Calculated properties

Cs2SnI6 (Fm-3m), on the r2SCAN+rVV10 structure by G0W0 and the Wannier-Mott model, for the lowest exciton, which may be dark or indirect (remark: with the binding by the Wannier–Mott model) → theoretical optical (excitonic) gap 1.45 eV
Cu3SbSe3 (Pnma), on the r2SCAN structure by r2SCAN with independent particles and HSE06's gap, where absorption reaches 1 per μm (remark: by direct transitions alone, 0.47 eV above the indirect gap) → theoretical optical (excitonic) gap 1.79 eV [lab value: optical gap 0.95 eV (roughly, from a Tauc plot for an indirect gap, at room temperature, by optical absorption, on a powder)]